Calculated properties

Ti2V2C3N in R-3m by HSE06 (remark: without LO-TO splitting) → highest phonon wavenumber at q = 0 (without LO–TO splitting) 750 cm-1
C10H18Br2N4S2Sn in P-1, at a pressure of 1.5 GPa by r²SCAN+D3(BJ) (remark: doubtful: the cells may differ in a second way, such as a distortion that only some of them made, so their differences needn't come from the stated change; without LO-TO splitting) → highest phonon wavenumber at q = 0 (without LO–TO splitting) 3443 cm-1
MoIr8 in I4/mmm by SevenNet-0 (machine-learned potential) (remark: without LO-TO splitting) → highest phonon wavenumber at q = 0 (without LO–TO splitting) 182 cm-1
MgZnMo2N4 in P-3m1 by PBEsol (remark: without LO-TO splitting) → highest phonon wavenumber at q = 0 (without LO–TO splitting) 748 cm-1
Ba4Sr6PdRh in Pmmm by MACE-MPA-0 (machine-learned potential) (remark: without LO-TO splitting) → highest phonon wavenumber at q = 0 (without LO–TO splitting) 137 cm-1
In4SiC4 in P63mc by PBEsol (remark: without LO-TO splitting) → highest phonon wavenumber at q = 0 (without LO–TO splitting) 747 cm-1
Zr2V2C3N in R-3m by PBEsol (remark: without LO-TO splitting) → highest phonon wavenumber at q = 0 (without LO–TO splitting) 671 cm-1
Nb4ZrC3 in P63/mmc by MACE-MPA-0 (machine-learned potential) (remark: without LO-TO splitting) → highest phonon wavenumber at q = 0 (without LO–TO splitting) 628 cm-1
Fe6Ga2N in Fm-3m by MACE-MPA-0 (machine-learned potential) (remark: without LO-TO splitting) → highest phonon wavenumber at q = 0 (without LO–TO splitting) 477 cm-1
C5H9NO3S in P1, at a pressure of 1.5 GPa by r²SCAN+D3(BJ) (remark: without LO-TO splitting) → highest phonon wavenumber at q = 0 (without LO–TO splitting) 3474 cm-1 [measured: C5H9NO3S (P1) at ambient pressure: highest zone-centre phonon 3390 cm⁻¹ (FTIR)]
Cr2Rh3 in I4/mmm by MACE-MPA-0 (machine-learned potential) (remark: without LO-TO splitting) → highest phonon wavenumber at q = 0 (without LO–TO splitting) 248 cm-1
Pb4SO3 in P-43m by MACE-MPA-0 (machine-learned potential) (remark: without LO-TO splitting) → highest phonon wavenumber at q = 0 (without LO–TO splitting) 289 cm-1
Zn2GeTiP4 in I-4 by SevenNet-0 (machine-learned potential) (remark: without LO-TO splitting) → highest phonon wavenumber at q = 0 (without LO–TO splitting) 387 cm-1
Zr3Ni4Ge2Si2 in Immm by PET-OMat-S (machine-learned potential) (remark: without LO-TO splitting) → highest phonon wavenumber at q = 0 (without LO–TO splitting) 387 cm-1
K6AsBi in P-6m2 by WC (remark: without LO-TO splitting) → highest phonon wavenumber at q = 0 (without LO–TO splitting) 144 cm-1
Nb6AlSnC2 in Fm-3m by PBEsol (remark: without LO-TO splitting) → highest phonon wavenumber at q = 0 (without LO–TO splitting) 664 cm-1
Cs3Ag2I in P4/mmm by vdW-DF2 (remark: without LO-TO splitting) → highest phonon wavenumber at q = 0 (without LO–TO splitting) 72 cm-1
C4H12F4O2Se2Sn2 in P-1 by PET-OMat-S+D3(BJ) (machine-learned potential) (remark: without LO-TO splitting) → highest phonon wavenumber at q = 0 (without LO–TO splitting) 3103 cm-1
Li2PbSi in F-43m by vdW-DF-cx (remark: without LO-TO splitting) → highest phonon wavenumber at q = 0 (without LO–TO splitting) 274 cm-1
TaCr4Al3 in P4/mmm by PBEsol (remark: without LO-TO splitting) → highest phonon wavenumber at q = 0 (without LO–TO splitting) 332 cm-1
Lu3CAs in Cmcm by PET-OMat-S (machine-learned potential) (remark: without LO-TO splitting) → highest phonon wavenumber at q = 0 (without LO–TO splitting) 488 cm-1
UNi6Ge6 in P6/mmm by SevenNet-l3i5 (machine-learned potential) (remark: without LO-TO splitting) → highest phonon wavenumber at q = 0 (without LO–TO splitting) 306 cm-1
PdAuCu3 in C2/c by PBEsol (remark: without LO-TO splitting) → highest phonon wavenumber at q = 0 (without LO–TO splitting) 236 cm-1
Zn6S3Se2Te in R3m by PET-OMat-S (machine-learned potential) (remark: without LO-TO splitting) → highest phonon wavenumber at q = 0 (without LO–TO splitting) 316 cm-1
ScCuZnAl in F-43m by HSE12 (remark: without LO-TO splitting) → highest phonon wavenumber at q = 0 (without LO–TO splitting) 270 cm-1
Pt6Mn5Al in C2/m by PBEsol (remark: not the ground state; without LO-TO splitting) → highest phonon wavenumber at q = 0 (without LO–TO splitting) 308 cm-1
Sn6H12N3OP in R3m by rVV10 (remark: without LO-TO splitting) → highest phonon wavenumber at q = 0 (without LO–TO splitting) 1873 cm-1
FePt2Ga in P4/mmm by PET-OMat-S (machine-learned potential) (remark: without LO-TO splitting) → highest phonon wavenumber at q = 0 (without LO–TO splitting) 206 cm-1
Sc4FePt in P4/mmm by PET-OMat-S (machine-learned potential) (remark: without LO-TO splitting) → highest phonon wavenumber at q = 0 (without LO–TO splitting) 272 cm-1
WV3P4 in Pm by PET-OMat-S (machine-learned potential) (remark: without LO-TO splitting) → highest phonon wavenumber at q = 0 (without LO–TO splitting) 436 cm-1
Na2BiSbO4 in C2 by r2SCAN (remark: without LO-TO splitting) → highest phonon wavenumber at q = 0 (without LO–TO splitting) 600 cm-1
Hf3Co3GeSi2 in P-6 by PET-OMat-S (machine-learned potential) (remark: without LO-TO splitting) → highest phonon wavenumber at q = 0 (without LO–TO splitting) 407 cm-1